First-principles data

zircon-type yttrium orthovanadate, uniaxially strained by +1.5% along [001], zero transverse strain
functional: HSE
calculated VBM–CBM gap: 4.4 eV
measured: unstrained YVO4 (zircon, I41/amd): band gap 3.8 eV (single crystal, optical absorption and reflectance)

AuPdSnZr (F4̄3m), at the lattice parameters of ZrPdCuSn
functional: GGA-PBEsol
remark: without LO-TO splitting
highest-frequency Γ mode without LO–TO splitting: 175 cm^-1

GeNiTi (Pnma), (001)-plane biaxial strain: -0.75%
functional: AM05
calculated VBM–CBM gap: 0.0 eV

PSF₃ (thiophosphoryl fluoride) (Pmn2₁)
functional: optPBE-vdW
direction-averaged hole mass m_h (harmonic mean): 2.160 m0
modulus of rigidity (Hill average): 5.92 GPa
polycrystalline Young's modulus (Hill): 14.81 GPa
Poisson's ratio from the Hill-averaged bulk and shear moduli: 0.250

Cs₂F₆Pb (P3̄m1)
functional: GGA-PBEsol
modulus of rigidity (Hill average): 10.06 GPa
polycrystalline Young's modulus (Hill): 26.13 GPa
C11: 38.70 GPa
C12: 16.74 GPa
C13: 14.60 GPa

AlInS₃ (R3c)
functional: r²SCAN
remark: without LO-TO splitting
highest-frequency Γ mode without LO–TO splitting: 369 cm^-1

AgAl (P4₂/mmc)
functional: TPSS
electronic DOS in a window of about ±0.2 eV centered on the Fermi energy: 0.310 states/eV per atom

NbOCl2Br (C2/m), at 8 GPa
functional: HSE06+D3(BJ)
remark: without LO-TO splitting
highest-frequency Γ mode without LO–TO splitting: 446 cm^-1

Ni₂Si₂TaTi (Amm2)
functional: r2SCAN+rVV10
ΔH_f: -0.4 eV atom⁻¹

CrLu₂O₆ (I4̄2m)
functional: HSE
calculated VBM–CBM gap: 3.6 eV

GeO₂ (germanium dioxide) (Ama2)
functional: GGA-PBEsol
average volume per atom: 16 Å^3/atom
measured: GeO2 (P42/mnm): volume 9.23 Å³/atom (diffraction)

Cd2Pb2AsP2Sb (C2)
functional: GGA-PBEsol
lowest zone-centre optic mode frequency (negative when imaginary): 36.54 cm^-1

C₃TaTi₂ (P4/nmm)
functional: GGA-PBEsol
phonon resistivity ρ_ph perpendicular to c at T = 300 K: 19.65 μΩ-cm
phonon-induced electrical resistivity in the c direction at 300 K: 30.00 μΩ-cm
electron-phonon coupling parameter: 0.482
electron mean free path λ (300 K): 6.570 nm

As₄CdSn₂Zn (I4̄)
functional: rSCAN
remark: doubtful: the gap is so narrow that the bands may be crossed or inverted
calculated VBM–CBM gap: 0.1 eV

CdMg₄Se₆Zn (C2/m)
functional: LDA
direction-averaged hole mass m_h (harmonic mean): 0.701 m0

MAX-phase CGaTa₂, +2.4% [11̄00] uniaxial strain
functional: r²SCAN
average volume per atom: 14 Å^3/atom

AlBAs2 (R3m)
functional: GGA-PBEsol
remark: without LO-TO splitting
highest-frequency Γ mode without LO–TO splitting: 631 cm^-1

Al₂AsIn₂N₃ (Pmm2)
functional: HSE
remark: without LO-TO splitting
highest-frequency Γ mode without LO–TO splitting: 620 cm^-1

AgBr₃Sn (P1), at the lattice parameters of AgSnCl₃
functional: ωB97X
calculated VBM–CBM gap: 7.1 eV

LaLiSTe (R3̄m)
functional: BEEF-vdW
lowest zone-centre optic mode frequency (negative when imaginary): -147.0 cm^-1

LiGaSi2O6 (C222), on the lattice of LiAlSi2O6
functional: HSE
average distance from each atom to its closest neighbor: 1.655 Å
mean distance d_avg of the 4 nearest atoms from the Ga site: 1.811 Å

Li2CaMgBr4Cl2 (P1)
functional: PET-MAD-S 1.6+D3(BJ) (machine-learned potential)
speed of sound (shear waves, polycrystal): 2.178 km/s
θ_D from elastic constants: 250.0 K

Mg7S3Te4 (Imm2)
functional: GGA-PBEsol
modulus of rigidity (Hill average): 13.81 GPa
polycrystalline Young's modulus (Hill): 37.34 GPa
Poisson's ratio from the Hill-averaged bulk and shear moduli: 0.352
v_L (polycrystal): 4.292 km/s
speed of sound (shear waves, polycrystal): 2.053 km/s

K₃La₃S₃Se₂Te (Cm)
functional: N12
direction-averaged hole mass m_h (harmonic mean): 0.898 m0
mixing enthalpy with respect to R3m KLaSSe and R3m KLaSTe: 4.301 meV atom⁻¹